Benchmark for C16H12N8S2 (P-1)

### Volume
| source | value | notes |
|---|---|---|
| r2SCAN+rVV10 | 10.07 Å³/atom | calculated |
| HSE06+D3 | 10.5 Å³/atom | calculated |
| rVV10 | 10.18 Å³/atom | calculated |
| MACE-MPA-0+D3(BJ) (machine-learned potential) | 10.99 Å³/atom | calculated |
| r2SCAN+D3(BJ)-ATM | 10.29 Å³/atom | calculated |
| r2SCAN+D3(BJ) | 10.14 Å³/atom | calculated |
| experiment | 10.72 Å³/atom | 153 K, diffraction |